First-principles data

Task: estimate the GGA-PBEsol result for MgSnSe2 [Pmn21] (on the lattice of MgZnSe2).
Answer: electronic density of states near the Fermi level (within about 0.2 eV) 0.048 states/eV per atom

Q: What does r²SCAN give for Mg3Sb2 [Pn-3m]?
A: The atomic volume is 29.0 A^3/atom.
Experiment gives Mg3Sb2 (P-3m1) a volume of 26.18 Å³/atom (diffraction).

Q: What does PET-MAD-S 1.6 (machine-learned potential) give for gold lead tin phosphide (Au4PbSnP4) [Amm2, No. 38] (at 2 GPa)?
A: The atomic volume is 20.4 A^3/atom.

Q: What does GGA-PBE give for lithium bismuth zirconium oxide (LiBiZr2O6) [P4/mmm, No. 123]?
A: The atomic volume is 14.1 A^3/atom.

Q: What does PET-OMat-S (machine-learned potential) give for NaCl-type tin monoarsenide?
A: The B_0 is 65 GPa.

Q: What does LDA give for Ga2AlAs3 [Imm2]?
A: The atomic volume is 22.3 A^3/atom.

Task: estimate the r²SCAN result for rock-salt hafnium(III) nitride [Fm-3m, No. 225] (-3% biaxial strain in the (001) plane) (remark: doubtful).
Answer: energy difference ΔE with respect to the unstrained lattice 51.94 meV/atom

Task: estimate the SevenNet-0 (machine-learned potential) result for cobalt nickel silicide (CoNi2Si6) [P-3m1, No. 164].
Answer: atomic volume 13.2 A^3/atom

Q: What does vdW-DF-C09 give for bismuth ruthenium vanadium oxide (Bi2RuVO6) [P4/mmm, No. 123] (at 8 GPa)?
A: The magnetization M is 0.06 μ_B/atom.

Task: estimate the r²SCAN result for Pt2Mo-type VNi2.
Answer: atomic volume 11.1 A^3/atom
In the lab, it shows a volume of 11.57 Å³/atom (diffraction).

Task: estimate the PBE+U result for europium cobalt germanide (EuCoGe) [Pnma, No. 62].
Answer: formation energy per atom -0.29 eV/atom

Task: estimate the GGA-PBE result for cadmium zinc chloride (Cd2ZnCl6) [P-3m1, No. 164].
Answer: electron effective mass m* 0.70 m₀

Task: estimate the GGA-PBEsol result for Pb4SSeTe2 [Pmm2] (-1.6% biaxial strain in the (001) plane) (remark: doubtful: the gap is so narrow that the bands may be crossed or inverted).
Answer: theoretical VBM–CBM gap 0.13 eV

Q: What does r²SCAN give for fcc caesium (remark: doubtful)?
A: The atomic volume is 122.8 A^3/atom.
When Cs (Im-3m) is measured, the volume is 110.45 Å³/atom (5 K, diffraction).

Task: estimate the GGA-PBE result for Cr3Si [Fm-3m] (+3% biaxial strain in the (110) plane, other dimensions held) (remark: doubtful).
Answer: magnetization M 0.50 μ_B/atom

Q: What does MACE-MPA-0 (machine-learned potential) give for Ni2AuBi [Fm-3m]?
A: The atomic volume is 16.5 A^3/atom.

Q: What does HSE give for a freestanding sheet of iron diiodide (FeI2) (+2% biaxial strain in its plane) (remark: not the ground state; doubtful: this k-mesh is coarse for a metal)?
A: The vacuum work function is 5.32 eV.

Q: What does GGA-PBEsol give for the Pt-In-Sn compound PtInSn [F-43m, No. 216]?
A: The B_0 is 107 GPa.

Q: What does GGA-PBEsol give for nickel monosilicide (NiSi) [Pmmn, No. 59] (+3.6% biaxial strain in the (010) plane)?
A: The electronic density of states near the Fermi level (within about 0.2 eV) is 0.296 states/eV per atom, the mean carrier speed at the Fermi energy is 5.837 10⁵ m/s, the energy difference ΔE with respect to the unstrained lattice is 16.61 meV/atom and the direction-averaged in-plane stress σ_ip (positive for tension) is 5.013 GPa.

Q: What does rev-vdW-DF2 give for scandium iridium cobalt oxide (Sc2IrCoO6) [P4mm, No. 99]?
A: The ρ_calc is 6.279 g/cc, the ⟨d_NN⟩ is 1.979 Å, the cell length a is 3.739 Å, the c-axis lattice parameter is 8.269 Å and the ⟨d⟩ from the Sc site to its 4 NNs is 2.185 Å.

Task: estimate the GGA-PBE result for Sn2SbIn [Fm-3m, No. 225].
Answer: softest optical mode frequency at q = 0 (negative if unstable) 57.48 cm⁻¹

Q: What does PBE0 give for ordered Ge0.9Si0.1 [R3m, No. 160] (-1.5% biaxial strain in the (0001) plane) (remark: doubtful: the k-mesh, or the interpolation on it, may be too coarse)?
A: The theoretical direct band gap is 1.749 eV.

Task: estimate the GGA-PBE result for cadmium manganese zinc telluride (Cd2MnZnTe4) [Cm, No. 8] (+3% uniaxial strain along [100]).
Answer: atomic volume 34.2 A^3/atom

Task: estimate the LDA result for gamma-TiAl [P4/mmm] (on the lattice of TiGa).
Answer: electronic density of states near the Fermi level (within about 0.2 eV) 0.908 states/eV per atom and mean carrier speed at the Fermi energy 3.651 10⁵ m/s